Computed values

W3Ge2Si4 in C2/m was studied in LDA, where its volume per atom equals 13.6 Å3/atom.
A bismuth dopant on a lead site (8-fold site) in alpha-lead(II) orthovanadate in C2 (1 out of 6) was studied in r2SCAN (remark: doubtful: it includes the strain energy of another functional's geometry), where its substitution energy equals 1.86 eV.
A magnesium dopant on a zinc site in wurtzite zinc monoselenide (1 out of 18) was studied in PBE, where its unit cell dimension a equals 4.062 angstrom, its lattice parameter c equals 6.667 angstrom, its average nearest-neighbor distance at the 4-coordinate dopant site equals 2.568 angstrom and its relative change in volume per atom equals 0.785 %.
CsRbCd2Br6 in Fm-3m was studied in rev-vdW-DF2 (remark: doubtful: the cell and its end members may not have kept one structure), where its formation energy referenced to the Pm-3m phases of CsCdBr3 and RbCdBr3 equals 0.509 meV per atom.
CoFe in P2_1/m was studied in PBE, where its volume per atom equals 11.5 Å3/atom. Experimentally, CoFe (Pm-3m) has a volume of 11.66 Å³/atom (diffraction).
Within HSE06+D3(BJ), a neutral C vacancy (site 2 of 2) in 4H-GeC in P63mc (under -2% of biaxial strain in the (0001) plane, 32-atom cell) is found to have a calculated largest eigenvalue gap in the neighborhood of the Fermi level of 0.303 eV and a calculated ε(lowest unoccupied) − ε(highest occupied) of 0.000 eV.
Within PBE, rock-salt thallium monoiodide(110) (15.1 Å thick film) is found to have a surface energy γ of 0.11 J m-2.
Within PBE0@PBE, the (111) face of vacancy-ordered double perovskite rubidium hexabromostannate(IV) (12.3 Å thick film) is found to have a calculated lowest direct band-gap energy E_dir of 3.328 eV.
The (010) surface of Cd2SnO4 in Pbam (14.9 Å film) was studied in LDA, where its electron affinity (EA) equals 5.73 eV.
Cu3PSe4 (copper selenophosphate) in Pmn2_1 was studied in r2SCAN, where its calculated largest eigenvalue gap in the neighborhood of the Fermi level equals 0.361 eV and its calculated ε(lowest unoccupied) − ε(highest occupied) equals 0.361 eV. In the lab, it shows a band gap of 1.35 eV (optical band gap).
A zinc dopant on a boron site (site 1 of 4) in GaB2As3 in P3m1 (1 out of 16) was studied in r2SCAN, where its substitution energy equals -0.27 eV.
MoPt2-type VPt2(001) (16.9 Å thick film) was studied in LDA (remark: doubtful: it includes the strain energy of another functional's geometry), where its surface energy γ equals 2.86 J m-2.
HfZr3N4 in Pm-3m was studied in MS2, where its ΔEf equals -1.87 eV atom⁻¹.
Within r2SCAN, Sn2CGe in P-4m2 is found to have a density of states within about 0.4 eV of the Fermi energy of 0.123 states/eV per atom.
Hf (hafnium metal) in Cmcm (biaxially strained by +0.75% in the (10-10) plane) was studied in PBEsol, where its unit cell dimension a equals 3.180 angstrom, its lattice parameter b equals 5.439 angstrom and its lattice parameter c equals 5.027 angstrom.
Hf2NbMo3N6 in P-62m was studied in r2SCAN+SOC, where its density of states within about 0.4 eV of the Fermi energy equals 0.268 states/eV per atom.
Nb5V2 in C2/m was studied in PET-OMat-S (machine-learned potential), where its lowest Γ-point phonon frequency excluding acoustic modes (imaginary reported as negative) equals 121.4 1/cm.
A fluorine dopant on an oxygen site in HfO2 (hafnium(IV) oxide) in P-3m1 (1 out of 18) was studied in PBE+D3(BJ), where its unit cell dimension a equals 3.244 angstrom, its lattice parameter c equals 4.496 angstrom, its average nearest-neighbor distance at the 3-coordinate dopant site equals 2.274 angstrom and its relative change in volume per atom equals -2.006 %.
Within SevenNet-0 (machine-learned potential), rock-salt yttrium(II) oxide is found to have a volume per atom of 14.4 Å3/atom.
Within PBE, a gallium dopant on an aluminum site (site 1 of 2) in Li9Al4 in P-1 (1 out of 8) (remark: doubtful: it includes the strain energy of another functional's geometry) is found to have a substitution energy of -0.36 eV.
The (010) face of FeNbO4 (ferric niobate) in Cmmm (6.7 Å thick film) was studied in PBEsol (remark: not the ground state; doubtful), where its density of states within about 0.2 eV of the Fermi energy equals 0.192 states/eV per atom and its spin polarization P close to the Fermi level equals -24.58 %.
Within PBE, AlCu in P-6m2 is found to have a density of states within about 0.2 eV of the Fermi energy of 0.243 states/eV per atom and a mean carrier speed at the Fermi energy of 8.279 10⁵ m/s.
A chlorine dopant on an oxygen site in a sheet of VOBr (vanadium(III) oxide bromide) (doped with 12.5% chlorine) was studied in PBEsol, where its thickness t measured between outermost atomic centres equals 5.348 angstrom, its average nearest-neighbor distance at the 4-coordinate dopant site equals 2.384 angstrom and its relative change in area per atom equals 4.327 %.
Within PBEsol, Hg5S2Se2Te in Imm2 is found to have a lowest Γ-point phonon frequency excluding acoustic modes (imaginary reported as negative) of 13.39 1/cm.
A vanadium dopant on a tin site in SnSe2O6 in Pa-3 (1 out of 4) was studied in PBE, where its cell spin magnetic moment equals 0.999 Bohr magnetons and its maximum site-projected spin moment equals 0.954 Bohr magnetons.
Within PET-OMAD-S (machine-learned potential), Mg3CuAg4 in C222 is found to have a polycrystalline shear modulus in the Voigt-Reuss-Hill approximation of 28.27 GPa, an E_VRH of 75.90 GPa, a maximum phonon frequency at Γ (simulation cell) of 298.1 1/cm, a formation energy referenced to the C222 phases of Mg3Cu5 and Mg3Ag5 of 12.11 meV per atom, a νH of 0.342 and a longitudinal sound speed in the polycrystalline material of 4.074 km s⁻¹.
Within SevenNet-0 (machine-learned potential), Cd3ZnHgSeTe4 in C222 is found to have a polycrystalline shear modulus in the Voigt-Reuss-Hill approximation of 10.71 GPa, an E_VRH of 29.29 GPa, a maximum phonon frequency at Γ (simulation cell) of 162.0 1/cm, a formation energy referenced to the I-4m2 phases of Cd3Hg2SeTe4 and Cd3Zn2SeTe4 of 0.685 meV per atom, a νH of 0.368 and a longitudinal sound speed in the polycrystalline material of 2.953 km s⁻¹.
Within PBEsol, SrCa3Si8 in C222 (remark: doubtful) is found to have a density of states within about 0.4 eV of the Fermi energy of 0.275 states/eV per atom.
Bi2Te2Se in P2/m was studied in optB88-vdW, where its ΔEf equals -0.29 eV atom⁻¹. In the lab, Bi2Te2Se (R-3m) shows a formation enthalpy of -101.6 kJ/mol (powder, 298 K, EMF of concentration cells).
Within LDA, a neutral scandium vacancy (3-fold site) in Sc2SeTe2 in P-6m2 (calculated in a cell of 35 atoms) (remark: doubtful) is found to have a density of states within about 0.4 eV of the Fermi energy of 0.124 states/eV per atom.
A neutral Sb interstitial in K2Sb2HfS6 in P-3 (33-atom cell, from the pure elements) was studied in PET-OMAD-S (machine-learned potential), where its E_form equals 2.37 eV.
Bi2InSbTe6 in Pm was studied in r2SCAN+rVV10 (remark: doubtful: it includes the strain energy of another functional's geometry), where its ΔEf equals -0.25 eV atom⁻¹.